Calculations on Cd2SeS (Pmc21) with r²SCAN yield a lattice thermal conductivity in its best direction at 300 K by the Boltzmann equation in r2SCAN of 7.99 W/(m K) and a share of the lattice thermal conductivity in r2SCAN at 300 K that is left in grains of 50 nm of 30 %.

Calculations on the platinum tin oxide Pt3SnO8 (R-3m) (temperature: 300) with r²SCAN yield a lattice thermal conductivity in its best direction at 300 K by the Boltzmann equation in r2SCAN of 59.22 W/(m K), a mean lattice thermal conductivity with one isotope of each element at 300 K by the Boltzmann equation in r2SCAN of 58.84 W/(m K), a share of the heat-carrying phonons' scattering that is by four-phonon collisions at 300 K by the Boltzmann equation in r2SCAN of 3.2 %, a free path beyond which half of the heat is carried at 300 K by the Boltzmann equation in r2SCAN of 252.5 nm, a lattice thermal conductivity along a at 300 K by the Boltzmann equation in r2SCAN of 59.22 W/(m K) and a lattice thermal conductivity along b at 300 K by the Boltzmann equation in r2SCAN of 59.22 W/(m K).

With r²SCAN, we obtain for Pd2SeI2 (P4_12_12) (temperature: 300) a lattice thermal conductivity in its best direction at 300 K by the Boltzmann equation in r2SCAN of 0.72 W/(m K), a mean lattice thermal conductivity with one isotope of each element at 300 K by the Boltzmann equation in r2SCAN of 0.68 W/(m K), a share of the heat-carrying phonons' scattering that is by four-phonon collisions at 300 K by the Boltzmann equation in r2SCAN of 31.7 %, a free path beyond which half of the heat is carried at 300 K by the Boltzmann equation in r2SCAN of 3.6 nm, a lattice thermal conductivity along a at 300 K by the Boltzmann equation in r2SCAN of 0.63 W/(m K) and a lattice thermal conductivity along b at 300 K by the Boltzmann equation in r2SCAN of 0.63 W/(m K).

Calculations on CuBe2BS4 (Pnma) with r²SCAN+rVV10 yield a lattice thermal conductivity in its best direction at 300 K by the Boltzmann equation in r2SCAN of 5.42 W/(m K).

Calculations on the zinc indium tin phosphide ZnIn2SnP4 (I-4) (temperature: 300) with r²SCAN+rVV10 yield a lattice thermal conductivity in its best direction at 300 K by the Boltzmann equation in r2SCAN of 41.31 W/(m K), a mean lattice thermal conductivity with one isotope of each element at 300 K by the Boltzmann equation in r2SCAN of 42.79 W/(m K), a share of the heat-carrying phonons' scattering that is by four-phonon collisions at 300 K by the Boltzmann equation in r2SCAN of 21.4 %, a free path beyond which half of the heat is carried at 300 K by the Boltzmann equation in r2SCAN of 503.2 nm, a lattice thermal conductivity along a at 300 K by the Boltzmann equation in r2SCAN of 41.31 W/(m K) and a lattice thermal conductivity along b at 300 K by the Boltzmann equation in r2SCAN of 41.31 W/(m K).

Calculations on WMoO6 (R3) (temperature: 300) with r²SCAN yield a lattice thermal conductivity in its best direction at 300 K by the Boltzmann equation in r2SCAN of 4.49 W/(m K), a mean lattice thermal conductivity with one isotope of each element at 300 K by the Boltzmann equation in r2SCAN of 4.34 W/(m K), a share of the heat-carrying phonons' scattering that is by four-phonon collisions at 300 K by the Boltzmann equation in r2SCAN of 7.0 %, a free path beyond which half of the heat is carried at 300 K by the Boltzmann equation in r2SCAN of 14.0 nm, a lattice thermal conductivity along a at 300 K by the Boltzmann equation in r2SCAN of 4.24 W/(m K) and a lattice thermal conductivity along b at 300 K by the Boltzmann equation in r2SCAN of 4.24 W/(m K).

Calculations on AlBO3 (C2/m) (temperature: 300) with r²SCAN yield a lattice thermal conductivity in its best direction at 300 K by the Boltzmann equation in r2SCAN of 57.03 W/(m K), a mean lattice thermal conductivity with one isotope of each element at 300 K by the Boltzmann equation in r2SCAN of 45.65 W/(m K), a share of the heat-carrying phonons' scattering that is by four-phonon collisions at 300 K by the Boltzmann equation in r2SCAN of 3.7 %, a free path beyond which half of the heat is carried at 300 K by the Boltzmann equation in r2SCAN of 67.6 nm, a lattice thermal conductivity along a at 300 K by the Boltzmann equation in r2SCAN of 24.18 W/(m K) and a lattice thermal conductivity along b at 300 K by the Boltzmann equation in r2SCAN of 57.03 W/(m K).

Calculations on KNaCaSiS4 (P21) (temperature: 300) with r²SCAN yield a lattice thermal conductivity in its best direction at 300 K by the Boltzmann equation in r2SCAN of 0.86 W/(m K), a mean lattice thermal conductivity with one isotope of each element at 300 K by the Boltzmann equation in r2SCAN of 0.69 W/(m K), a share of the heat-carrying phonons' scattering that is by four-phonon collisions at 300 K by the Boltzmann equation in r2SCAN of 19.2 %, a free path beyond which half of the heat is carried at 300 K by the Boltzmann equation in r2SCAN of 5.2 nm, a lattice thermal conductivity along a at 300 K by the Boltzmann equation in r2SCAN of 0.86 W/(m K) and a lattice thermal conductivity along b at 300 K by the Boltzmann equation in r2SCAN of 0.49 W/(m K).

With r²SCAN, we obtain for Cd2In3GaGe2N8 (P1) (temperature: 300) a lattice thermal conductivity in its best direction at 300 K by the Boltzmann equation in r2SCAN of 29.33 W/(m K), a mean lattice thermal conductivity with one isotope of each element at 300 K by the Boltzmann equation in r2SCAN of 29.09 W/(m K), a share of the heat-carrying phonons' scattering that is by four-phonon collisions at 300 K by the Boltzmann equation in r2SCAN of 4.1 %, a free path beyond which half of the heat is carried at 300 K by the Boltzmann equation in r2SCAN of 387.5 nm, a lattice thermal conductivity along a at 300 K by the Boltzmann equation in r2SCAN of 29.26 W/(m K) and a lattice thermal conductivity along b at 300 K by the Boltzmann equation in r2SCAN of 26.43 W/(m K).

Calculations on zircon-type scandium phosphate (I4_1/amd) (temperature: 300) with r²SCAN yield a lattice thermal conductivity in its best direction at 300 K by the Boltzmann equation in r2SCAN of 22.13 W/(m K), a mean lattice thermal conductivity with one isotope of each element at 300 K by the Boltzmann equation in r2SCAN of 16.89 W/(m K), a share of the heat-carrying phonons' scattering that is by four-phonon collisions at 300 K by the Boltzmann equation in r2SCAN of 7.0 %, a free path beyond which half of the heat is carried at 300 K by the Boltzmann equation in r2SCAN of 28.4 nm, a lattice thermal conductivity along a at 300 K by the Boltzmann equation in r2SCAN of 14.23 W/(m K) and a lattice thermal conductivity along b at 300 K by the Boltzmann equation in r2SCAN of 14.23 W/(m K).

With r²SCAN+rVV10, we obtain for Zn2SnGeP4 (I-4) (temperature: 300) a lattice thermal conductivity in its best direction at 300 K by the Boltzmann equation in r2SCAN of 35.05 W/(m K), a mean lattice thermal conductivity with one isotope of each element at 300 K by the Boltzmann equation in r2SCAN of 38.39 W/(m K), a share of the heat-carrying phonons' scattering that is by four-phonon collisions at 300 K by the Boltzmann equation in r2SCAN of 10.4 %, a free path beyond which half of the heat is carried at 300 K by the Boltzmann equation in r2SCAN of 450.4 nm, a lattice thermal conductivity along a at 300 K by the Boltzmann equation in r2SCAN of 35.05 W/(m K) and a lattice thermal conductivity along b at 300 K by the Boltzmann equation in r2SCAN of 35.05 W/(m K).

Calculations on ordered Ge0.25Si0.75C (I-42m) (temperature: 300) with r²SCAN yield a lattice thermal conductivity in its best direction at 300 K by the Boltzmann equation in r2SCAN of 183.63 W/(m K), a mean lattice thermal conductivity with one isotope of each element at 300 K by the Boltzmann equation in r2SCAN of 225.96 W/(m K), a share of the heat-carrying phonons' scattering that is by four-phonon collisions at 300 K by the Boltzmann equation in r2SCAN of 1.0 %, a free path beyond which half of the heat is carried at 300 K by the Boltzmann equation in r2SCAN of 679.8 nm, a lattice thermal conductivity along a at 300 K by the Boltzmann equation in r2SCAN of 183.63 W/(m K) and a lattice thermal conductivity along b at 300 K by the Boltzmann equation in r2SCAN of 183.63 W/(m K).

Calculations on Ga4GeSb2Se (I-42m) with r²SCAN+rVV10 yield a lattice thermal conductivity in its best direction at 300 K by the Boltzmann equation in r2SCAN of 10.28 W/(m K).

With r²SCAN+rVV10, we obtain for ordered Ge0.8Si0.2Te (R3m) (temperature: 300) a lattice thermal conductivity in its best direction at 300 K by the Boltzmann equation in r2SCAN of 3.47 W/(m K), a mean lattice thermal conductivity with one isotope of each element at 300 K by the Boltzmann equation in r2SCAN of 2.88 W/(m K), a share of the heat-carrying phonons' scattering that is by four-phonon collisions at 300 K by the Boltzmann equation in r2SCAN of 12.1 %, a free path beyond which half of the heat is carried at 300 K by the Boltzmann equation in r2SCAN of 14.9 nm, a lattice thermal conductivity along a at 300 K by the Boltzmann equation in r2SCAN of 3.47 W/(m K) and a lattice thermal conductivity along b at 300 K by the Boltzmann equation in r2SCAN of 3.47 W/(m K).

With r²SCAN, we obtain for Cu6Cd3Sb4S12 (R3) (temperature: 300) a lattice thermal conductivity in its best direction at 300 K by the Boltzmann equation in r2SCAN of 2.53 W/(m K), a mean lattice thermal conductivity with one isotope of each element at 300 K by the Boltzmann equation in r2SCAN of 2.54 W/(m K), a share of the heat-carrying phonons' scattering that is by four-phonon collisions at 300 K by the Boltzmann equation in r2SCAN of 12.5 %, a free path beyond which half of the heat is carried at 300 K by the Boltzmann equation in r2SCAN of 99.0 nm, a lattice thermal conductivity along a at 300 K by the Boltzmann equation in r2SCAN of 2.53 W/(m K) and a lattice thermal conductivity along b at 300 K by the Boltzmann equation in r2SCAN of 2.53 W/(m K).

With r²SCAN, we obtain for Rb2TaSbO6 (Fm-3m) (temperature: 300) a lattice thermal conductivity in its best direction at 300 K by the Boltzmann equation in r2SCAN of 15.39 W/(m K), a mean lattice thermal conductivity with one isotope of each element at 300 K by the Boltzmann equation in r2SCAN of 15.56 W/(m K), a share of the heat-carrying phonons' scattering that is by four-phonon collisions at 300 K by the Boltzmann equation in r2SCAN of 3.4 %, a free path beyond which half of the heat is carried at 300 K by the Boltzmann equation in r2SCAN of 60.6 nm, a lattice thermal conductivity along a at 300 K by the Boltzmann equation in r2SCAN of 15.39 W/(m K) and a lattice thermal conductivity along b at 300 K by the Boltzmann equation in r2SCAN of 15.39 W/(m K).

With r²SCAN+rVV10, we obtain for Pr2Pt2O7 (Fd-3m) (temperature: 300) a lattice thermal conductivity in its best direction at 300 K by the Boltzmann equation in r2SCAN of 15.67 W/(m K), a mean lattice thermal conductivity with one isotope of each element at 300 K by the Boltzmann equation in r2SCAN of 15.71 W/(m K), a share of the heat-carrying phonons' scattering that is by four-phonon collisions at 300 K by the Boltzmann equation in r2SCAN of 6.0 %, a free path beyond which half of the heat is carried at 300 K by the Boltzmann equation in r2SCAN of 179.2 nm, a lattice thermal conductivity along a at 300 K by the Boltzmann equation in r2SCAN of 15.67 W/(m K) and a lattice thermal conductivity along b at 300 K by the Boltzmann equation in r2SCAN of 15.67 W/(m K).

With r²SCAN, we obtain for tetragonal germania (temperature: 300) a lattice thermal conductivity in its best direction at 300 K by the Boltzmann equation in r2SCAN of 62.25 W/(m K), a mean lattice thermal conductivity with one isotope of each element at 300 K by the Boltzmann equation in r2SCAN of 49.35 W/(m K), a share of the heat-carrying phonons' scattering that is by four-phonon collisions at 300 K by the Boltzmann equation in r2SCAN of 2.5 %, a free path beyond which half of the heat is carried at 300 K by the Boltzmann equation in r2SCAN of 61.9 nm, a lattice thermal conductivity along a at 300 K by the Boltzmann equation in r2SCAN of 39.02 W/(m K) and a lattice thermal conductivity along b at 300 K by the Boltzmann equation in r2SCAN of 39.02 W/(m K). Experiment gives GeO2 (P42/mnm) a thermal conductivity of 52.9 W/(m K) (film, 1100 nm, along c, 300 K, time-domain thermoreflectance).

Calculations on Sr2Ge (Fm-3m) (temperature: 300) with r²SCAN yield a lattice thermal conductivity in its best direction at 300 K by the Boltzmann equation in r2SCAN of 3.62 W/(m K), a mean lattice thermal conductivity with one isotope of each element at 300 K by the Boltzmann equation in r2SCAN of 3.65 W/(m K), a share of the heat-carrying phonons' scattering that is by four-phonon collisions at 300 K by the Boltzmann equation in r2SCAN of 7.1 %, a free path beyond which half of the heat is carried at 300 K by the Boltzmann equation in r2SCAN of 23.9 nm, a lattice thermal conductivity along a at 300 K by the Boltzmann equation in r2SCAN of 3.62 W/(m K) and a lattice thermal conductivity along b at 300 K by the Boltzmann equation in r2SCAN of 3.62 W/(m K).

Calculations on ordered Mg0.5Zn0.5Te (P-4m2) (temperature: 300) with r²SCAN+rVV10 yield a lattice thermal conductivity in its best direction at 300 K by the Boltzmann equation in r2SCAN of 12.30 W/(m K), a mean lattice thermal conductivity with one isotope of each element at 300 K by the Boltzmann equation in r2SCAN of 12.15 W/(m K), a share of the heat-carrying phonons' scattering that is by four-phonon collisions at 300 K by the Boltzmann equation in r2SCAN of 20.0 %, a free path beyond which half of the heat is carried at 300 K by the Boltzmann equation in r2SCAN of 217.7 nm, a lattice thermal conductivity along a at 300 K by the Boltzmann equation in r2SCAN of 12.30 W/(m K) and a lattice thermal conductivity along b at 300 K by the Boltzmann equation in r2SCAN of 12.30 W/(m K).

Calculations on B2O3 (boron trioxide) (Pbcn) (temperature: 300) with r²SCAN yield a lattice thermal conductivity in its best direction at 300 K by the Boltzmann equation in r2SCAN of 83.61 W/(m K), a mean lattice thermal conductivity with one isotope of each element at 300 K by the Boltzmann equation in r2SCAN of 83.75 W/(m K), a share of the heat-carrying phonons' scattering that is by four-phonon collisions at 300 K by the Boltzmann equation in r2SCAN of 4.0 %, a free path beyond which half of the heat is carried at 300 K by the Boltzmann equation in r2SCAN of 165.3 nm, a lattice thermal conductivity along a at 300 K by the Boltzmann equation in r2SCAN of 82.85 W/(m K) and a lattice thermal conductivity along b at 300 K by the Boltzmann equation in r2SCAN of 79.19 W/(m K). Measurements on B2O3 (amorphous) find a thermal conductivity of 0.58 W/(m K) (300 K).

With r²SCAN+rVV10, we obtain for the copper mercury aluminum telluride CuHg2AlTe4 (Pmn2_1) a lattice thermal conductivity in its best direction at 300 K by the Boltzmann equation in r2SCAN of 1.34 W/(m K).

With r²SCAN, we obtain for wurtsalt ZnZrN2 (temperature: 300, grain: 20) a lattice thermal conductivity in its best direction at 300 K by the Boltzmann equation in r2SCAN of 8.23 W/(m K), a mean lattice thermal conductivity with one isotope of each element at 300 K by the Boltzmann equation in r2SCAN of 8.00 W/(m K), a share of the heat-carrying phonons' scattering that is by four-phonon collisions at 300 K by the Boltzmann equation in r2SCAN of 10.3 %, a free path beyond which half of the heat is carried at 300 K by the Boltzmann equation in r2SCAN of 20.7 nm, a lattice thermal conductivity along a at 300 K by the Boltzmann equation in r2SCAN of 8.23 W/(m K) and a lattice thermal conductivity along b at 300 K by the Boltzmann equation in r2SCAN of 8.23 W/(m K).

With r²SCAN, we obtain for Dy2O3 (R-3c) (temperature: 300) a lattice thermal conductivity in its best direction at 300 K by the Boltzmann equation in r2SCAN of 13.22 W/(m K), a mean lattice thermal conductivity with one isotope of each element at 300 K by the Boltzmann equation in r2SCAN of 12.75 W/(m K), a share of the heat-carrying phonons' scattering that is by four-phonon collisions at 300 K by the Boltzmann equation in r2SCAN of 4.0 %, a free path beyond which half of the heat is carried at 300 K by the Boltzmann equation in r2SCAN of 118.5 nm, a lattice thermal conductivity along a at 300 K by the Boltzmann equation in r2SCAN of 13.22 W/(m K) and a lattice thermal conductivity along b at 300 K by the Boltzmann equation in r2SCAN of 13.22 W/(m K).